Formula  Symmetry  Case  Method  Result  measured
L10 iron palladium  -  AFM, alternating (001) planes  r2SCAN+rVV10  density of states within about 0.4 eV of the Fermi energy 0.778 states/eV per atom; largest on-site spin moment 3.244 μB  FePd (P4/mmm): ordered moment 3.01 μB (for Fe, extrapolated from room temperature to 0 K, by neutron diffraction)
AuPd₃In₄  P3m1  -  MACE-MPA-0 (machine-learned potential)  softest optical mode frequency at q = 0 (negative if unstable) 20.56 1/cm  -